MoRe3Al2B4 [Amm2]
functional: DFT-r2SCAN
atomic volume: 11 Å3/atom

PtCaSr [Pnma, orthorhombic]
functional: DFT-PBEsol
atomic volume: 27 Å3/atom

Cs2GeI2Cl2 [Fmm2, orthorhombic]
functional: r2SCAN+rVV10
atomic volume: 39 Å3/atom

Mn3MgS4 [Pm-3m, cubic]
functional: DFT-r2SCAN
atomic volume: 17 Å3/atom

In2ScLiCl6 [Fm-3m, cubic]
functional: r2SCAN+rVV10
atomic volume: 24 Å3/atom

MoLa2O6 [I-42m, tetragonal]
functional: r2SCAN+D4
atomic volume: 16 Å3/atom
measured: volume = 14.85 Å³/atom (diffraction)

ScAgCs2Cl6 [Fm-3m, cubic]
functional: HSE06+D3
atomic volume: 28 Å3/atom

γ-MnO2 [C2/m, monoclinic]
functional: DFT-HSE06
atomic volume: 10 Å3/atom
measured: volume = 9.73 Å³/atom (diffraction)